First-principles data

compound, symmetry, system, theory, remark, volume [A^3/atom], observed
Rb2NbCl6 (rubidium niobium chloride), Fm-3m, -, AM05, -, 29.0, -
Pt5PdSe12 (platinum palladium selenide), C2/m, -, rev-vdW-DF2, -, 21.6, -
Y4As3P, Pm-3m, -, rev-vdW-DF2, -, 23.8, -
In4S2Se3Te, Pm, -, r²SCAN+D3(BJ), -, 26.6, -
Pt6CuSb, I4/mmm, -, MACE-MPA-0 (machine-learned potential), -, 15.8, -
Na3AuTe2 (sodium gold telluride), I4132, uniaxial strain ε = +2.4% along [111], MACE-MPA-0 (machine-learned potential), -, 31.4, -
CsRbPtC2 (cesium rubidium platinum carbide), P3m1, -, r2SCAN, -, 27.9, -
In7P2As3Sb2, Cm, -, GFN1-xTB (tight binding), -, 29.0, -
Ti-Nb-Co-Al compound Ti2NbCo8Al, Fmmm, biaxially strained by +1% in the (001) plane, PET-OMAD-S (machine-learned potential), -, 11.6, -
V-Ir compound V7Ir, Im-3m, -, r²SCAN+SOC, -, 13.2, -
ZrTa2Mo2C5 (zirconium tantalum molybdenum carbide), C2/m, biaxially strained by +2% in the (100) plane, PET-OMat-S (machine-learned potential), -, 11.6, -
Nb-Ir compound Nb3Ir, Pm-3n, -, LAK, -, 17.6, volume = 16.89 Å³/atom (diffraction)
VCrB2 (vanadium chromium boride), Amm2, biaxially strained by +0.75% in the (001) plane, r2SCAN, -, 8.7, -
R-phase NiTi, P-3, biaxially strained by +2% in the (0001) plane, r2SCAN, -, 13.5, unstrained NiTi (P-3): volume = 13.66 Å³/atom (diffraction)
Cu5PdNi2, I4/mmm, -, PBEsol, -, 11.5, -
PbSe (lead selenide), I-43m, -, PET-MAD-S 1.6 (machine-learned potential), -, 60.0, "PbSe (Fm-3m): volume = 28.45 Å³/atom (120 K, diffraction)"
Sc3BiO (scandium bismuth oxide), Pm-3m, -, PBEsol, -, 17.6, -
C16H30Si2, P-1, P = 2 GPa, HSE06+D3(BJ), -, 7.8, "C16H30Si2 (P-1) at ambient pressure: volume = 9.78 Å³/atom (178 K, diffraction)"
C10H8BrNO2S, P-1, -, SevenNet-0+D3(BJ) (machine-learned potential), doubtful: it relaxed to a cell whose proportions differ from the given one's by over 8%, 11.7, -
C10H6Cl2N2S2, P-1, at 4 GPa, PET-MAD-S 1.6+D3(BJ) (machine-learned potential), -, 10.4, "C10H6Cl2N2S2 (P-1) at ambient pressure: volume = 12.72 Å³/atom (153 K, diffraction)"
Mg-Zr-Ta compound Mg5ZrTa3, C2/m, "C2/m site ordering, fraction of unlike pairs = 50%", PBEsol, -, 20.2, -
Ge2SiN4, Fd-3m, -1.5% biaxial strain in the (001) plane, PET-OMat-S (machine-learned potential), -, 9.4, -
Ta-Ir compound Ta9Ir, C2/m, uniaxial strain ε = -1% along [010], r2SCAN, -, 17.5, -
BaAg2GeSe4, I-42m, -, mBEEF, -, 27.6, BaAg2GeSe4 (I222): volume = 26.44 Å³/atom (diffraction)
TlInCuCl2Br2, Cmmm, -, PBEsol, -, 25.3, -
Pt2TiTeSe5, Cm, -, PBEsol, -, 21.3, -
U-Rh-Ga compound URh2Ga2, Fmmm, -, HSE06, -, 17.9, -
Cu-Ni compound Cu3Ni, P4/mmm, -, r2SCAN, -, 11.2, -
Cu-Ni-Sn compound CuNiSn, P-62m, -, MACE-MPA-0 (machine-learned potential), -, 15.1, -
Hf2NbVN4 (hafnium niobium vanadium nitride), P-1, "P-1 site ordering, fraction of unlike pairs = 80%", PET-MAD-S 1.6 (machine-learned potential), -, 10.8, -
RhNiP (rhodium nickel phosphide), P4/nmm, -, MACE-MPA-0 (machine-learned potential), -, 12.1, -
MnFe5CoGe (manganese iron cobalt germanide), Cm, -, PBEsol, -, 11.1, -